Calculated properties

When AlLaSr (space group #11) is calculated with DFT-r2SCAN, the mean atomic volume is 36.3 Å³ per atom.

We ran DFT-r2SCAN on MnNb₂Pd (space group #139) and found that its mean atomic volume is 16.5 Å³ per atom.

We ran DFT-r2SCAN on CuMgZn₃ (space group #8) and found that its mean atomic volume is 14.7 Å³ per atom.

We ran r2SCAN+rVV10 on Ag5TiS4 (space group P-1) and found that its mean atomic volume is 18.6 Å³ per atom.

When Fe₆GaIn₇O₂₁ (space group #11) is calculated with r2SCAN+U, the mean atomic volume is 11.8 Å³ per atom.

When CuK₂Sb (space group #63) (no spin) is calculated with DFT-r2SCAN, the mean atomic volume is 32.6 Å³ per atom.

We ran DFT-r2SCAN on GaMn₃SiTe₆ (space group #159) and found that its mean atomic volume is 27.9 Å³ per atom.

When Sb2SiS6 (space group C2) is calculated with r2SCAN+rVV10, the mean atomic volume is 25.6 Å³ per atom.

When CrNbP₃ (space group #26) is calculated with r2SCAN+rVV10, the mean atomic volume is 14.8 Å³ per atom.

We ran r2SCAN+U on CoO₂Zn (space group #156) and found that its mean atomic volume is 11.9 Å³ per atom.

When ordered Na₀.₇₅Li₀.₂₅FeO₃ (space group #146) is calculated with DFT-r2SCAN, the mean atomic volume is 10.5 Å³ per atom.

We ran DFT-r2SCAN on Be2B2O5 (space group P21) and found that its mean atomic volume is 7.1 Å³ per atom.

We ran r2SCAN+rVV10 on Pt2SnVSe6 (space group P1) and found that its mean atomic volume is 21.8 Å³ per atom.

When blossite (copper(II) pyrovanadate) is calculated with DFT-r2SCAN, the mean atomic volume is 12.8 Å³ per atom. As measured, it has a volume of 12.71 Å³/atom (diffraction).

When CMo₃Os₂Si (space group #227) is calculated with DFT-PBEsol, the mean atomic volume is 13.0 Å³ per atom.

When BaGa2GeTe5 (space group Pc) is calculated with DFT-r2SCAN, the mean atomic volume is 34.6 Å³ per atom.